Formula, Space group, System, Theory, Remark, Largest local magnetic moment (spin contribution) [Bohr magnetons], lab value
KMoPO5Cl, P4/nmm, -, r2SCAN, -, 0.496, "KMoPO5Cl (C2/m): ordered moment 0.54 μB (for Mo, 1.5 K, neutron powder diffraction)"
Ca4MgCo3S8, Fmm2, -, HSE06, -, 2.560, -
SrCuCrS3, P21/m, -, r2SCAN+rVV10, -, 2.885, -
MnCu2TeO6, R3, -, TASK, "doubtful: the moment doesn't fit the electron count, so bands are partly filled on this k-mesh", 3.295, -
EuTiO3Cl, C2/m, "(100) slab, 9.3-Å-thick slab", HSE06, -, 5.929, -
Ba2OsBiO6, R-3, -, r2SCAN+D3(BJ), not the ground state, 1.616, -
Ba2LaRuO6, P-1, -, EV93, not the ground state, 2.043, "ordered moment 1.96 μB (powder, for Ru, neutron diffraction)"
MnC4N6, P4_2/mnm, -, mBEEF, not the ground state, 4.565, "MnC4N6 (Pnnm): ordered moment 4.61 μB (for Mn, neutron powder diffraction)"